ceria (cerium(IV) oxide) [Fm-3m] was studied in DFT-r2SCAN, where its computed band gap equals 2.2 eV. In the lab, it shows a band gap of 3.2 eV (bulk).

Within PBEsol+DMFT, wolframite-type nickel molybdate ((010)-plane biaxial strain: +2%, cell clamped out of plane) (remark: not the ground state) is found to have a computed band gap of 2.7 eV. When unstrained NiMoO4 (P2/c) is measured, the band gap is 1.7 eV (polycrystal, 295 K, optical reflectance edge).

Within DFT-PBEsol, Th2N2Se [P-3m1] (-2% [1-100] uniaxial strain) (remark: without LO-TO splitting) is found to have a highest zone-center phonon frequency of 480 cm-1.

zinc blende magnesium selenide ((111)-plane biaxial strain: +2.25%, cell clamped out of plane) was studied in DFT-r2SCAN, where its lowest optical phonon at the zone centre (negative if imaginary) equals 254.2 cm⁻¹.